Simulation summary

Compound & Space group & Functional & Remark & Highest phonon wavenumber at q = 0 (without LO–TO splitting) [cm⁻¹] & expt. \\
\hline
Ba2N & R-3m & r2SCAN+rVV10 & without LO-TO splitting & 341 & - \\
monoclinic ZnBa2SbP & P21/m & r2SCAN+rVV10 & without LO-TO splitting & 352 & - \\
trigonal UNa2Br6 & P-3m1 & r2SCAN+U & without LO-TO splitting & 201 & - \\
chalcopyrite AlCuSe2 & - & DFT (r2SCAN) & without LO-TO splitting & 367 & - \\
Sc3N2 & P-3m1 & DFT (r2SCAN) & without LO-TO splitting & 541 & - \\
CuMnZrS4 & Imma & DFT (r2SCAN) & without LO-TO splitting & 377 & - \\
triclinic BiMnO5P & P-1 & r2SCAN+U & without LO-TO splitting & 1049 & - \\
K2HgCl4·H2O & Pbam & DFT (r2SCAN) & without LO-TO splitting & 3624 & - \\
rhombohedral YLa3O6 & R-3 & DFT (r2SCAN) & without LO-TO splitting & 557 & - \\
tetragonal NbBa2TlO6 & I4/m & DFT (r2SCAN) & without LO-TO splitting & 768 & - \\
tetragonal In2Cs3I7 & I4/mmm & r2SCAN+rVV10 & has imaginary modes; without LO-TO splitting & 130 & - \\
monoclinic SnCaBa2Te4 & P2/m & r2SCAN+rVV10 & without LO-TO splitting & 173 & - \\
trigonal Ga3Ni2 & P-3m1 & DFT (r2SCAN) & without LO-TO splitting & 275 & - \\
orthorhombic HfO5S & Pnma & DFT (r2SCAN) & has imaginary modes; without LO-TO splitting & 1273 & - \\
monoclinic HgCu2SiTe2S2 & C2 & DFT (r2SCAN) & without LO-TO splitting & 467 & - \\
ZnTeF6 & R-3 & DFT (r2SCAN) & without LO-TO splitting & 560 & - \\
monoclinic BiLaO3 & C2/c & DFT (r2SCAN) & without LO-TO splitting & 606 & - \\
trigonal AgLaP2Se6 & P-31c & r2SCAN+rVV10 & has imaginary modes; without LO-TO splitting & 456 & - \\
tetragonal GaAgO2 & I-42d & DFT (r2SCAN) & without LO-TO splitting & 751 & GaAgO2 (3-layer polytype, R-3m): highest zone-centre phonon = 674 cm⁻¹ (powder, Raman) \\
CrSbS3 & Pnma & r2SCAN+rVV10 & without LO-TO splitting & 360 & - \\
orthorhombic TcSrO3 & - & DFT (r2SCAN) & without LO-TO splitting & 780 & - \\
monoclinic Y13Lu3O24 & C2 & DFT (r2SCAN) & without LO-TO splitting & 597 & - \\
SrAgInF6 & P42nm & DFT (r2SCAN) & has imaginary modes; without LO-TO splitting & 515 & - \\
Zn2TeSe & P3m1 & r2SCAN+rVV10 & without LO-TO splitting & 214 & - \\